Calculated properties

Compound	Space group	System	Functional	Remark	Result	measured
Sn6SSe2Te3	C2, #5	with the lattice vectors of Pb6SSe2Te3	DFT-PBE	doubtful: the gap is so narrow that the bands may be crossed or inverted	computed minimum direct band gap 0.077 eV	-
ordered Hg0.25Cd0.75S0.5Se0.5	Pmm2, #25	-	Stillinger-Weber (force field)	-	arithmetic mean of the Voigt and Reuss shear moduli 31.81 GPa; polycrystalline Young's modulus (Hill) 80.61 GPa; VRH Poisson's ratio 0.267; longitudinal wave velocity of the polycrystalline aggregate 4.087 km/s; aggregate shear-wave velocity VS 2.304 km/s; ΘD (elastic) 256.5 K	-
Na2CoGaO4	C2/m	+2.4% uniaxial strain along [010], other dimensions held	HSE03	-	computed electronic band gap 3.9 eV	-
CoPbH3	Cmcm, #63	-	DFT (LDA)	doubtful	magnetization M 0.0 μB/atom	-
CaCl2	R-3m	-	vdW-DF-C09	without LO-TO splitting	top zone-centre optical mode 232 cm^-1	-
rock-salt zinc oxide	Fm-3m, #225	-0.8% biaxial strain parallel to (001)	PBE+D3(BJ)	-	E_strained − E_unstrained 0.903 meV atom⁻¹; mean in-plane normal stress in the tension-positive convention -1.845 GPa	-
TiRuAl2	Fm-3m	at 4.5 GPa	DFT (r2SCAN)	doubtful	largest atomic spin magnetic moment 0.514 μB	-
LaAgV2O6	P4/mmm	-	MACE-MPA-0 (machine-learned potential)	-	V/N 12 Å^3/atom	-
LiCaHGeO4	P21, #4	with the lattice vectors of LiCaHSiO4	DFT-PBEsol	-	conduction-band effective mass 0.48 m0	-
Ir2GaAs	P-6m2, #187	-	PET-OMAD-S (machine-learned potential)	-	V/N 16 Å^3/atom	-
ZrAl8	I4/mmm, #139	with the lattice vectors of ZrGa8	DFT-PBE	-	⟨dNN⟩ 2.901 Å; mean Al-site bond distance (CN = 12) 2.960 Å	-
Al2Se2Te	R-3m, #166	with the lattice vectors of Ga2Se2Te	PBE+D3(BJ)	-	⟨dNN⟩ 2.574 Å; mean Al-site bond distance (CN = 3) 2.486 Å	-
Ge2Sb2S5	Cm	-	DFT (r2SCAN)	-	d_min(S–first shell) 2.376 Å; longest S–neighbour distance in the first coordination sphere 3.301 Å	-
NdPd2Si2	I4/mmm	+0.8% biaxial strain in the (001) plane	DFT (r2SCAN)	-	average DOS within approximately ±0.2 eV of the Fermi level 0.624 states/eV per atom; spin polarization near the Fermi level 10.23 %; largest atomic spin magnetic moment 2.790 μB	-
ordered AlTe0.5Se0.25S0.25	P3m1, #156	-	r²SCAN+D3(BJ)	-	formation energy per atom -0.6 eV per atom	-
BaSrPbZrO6	F-43m	-	HSE06@PBE	-	computed electronic band gap 4.2 eV	-
ordered Mg0.5Zn0.5HfO3	Pmc21, #26	-	DFT-PBE	-	density 7.866 g/cm^3; ⟨dNN⟩ 2.045 Å; a-axis lattice constant 7.876 Å; unit-cell parameter b 5.346 Å; unit-cell parameter c 5.442 Å; mean Hf-site bond distance (CN = 6) 2.094 Å	-
InAlN2	P3m1	on the lattice of GaAlN2	DFT-PBEsol	-	⟨dNN⟩ 1.873 Å; mean In-site bond distance (CN = 4) 2.004 Å	-
ordered Cd0.25Mg0.75S0.5Se0.5	P3m1, #156	under an applied pressure of 8 GPa	RPBE	-	V/N 24 Å^3/atom	-
cubic calcium stannate	-	-	DFT-PBE	-	bulk elastic modulus 148 GPa	CaSnO3 (Pnma): bulk modulus = 167.2 GPa (powder, ultrasonic interferometry)
Al3PAsSb	Imm2, #44	-	BLYP	-	harmonic mean of the directional hole effective masses 0.224 m0	-
MgSiF6	P4/mmm	-	rev-vdW-DF2	doubtful	unit-cell parameter c 7.847 Å	-
Pt2Mo-type VNi2	-	[010] axis strained uniaxially by -1%	MACE-MPA-0 (machine-learned potential)	-	V/N 12 Å^3/atom	unstrained VNi2 (Immm): volume = 11.57 Å³/atom (diffraction)
germanium tetraiodide	P-43m, #215	-	r²SCAN+D3(BJ)	-	lowest optical phonon frequency at Γ (imaginary shown as negative) 41.65 cm^-1	-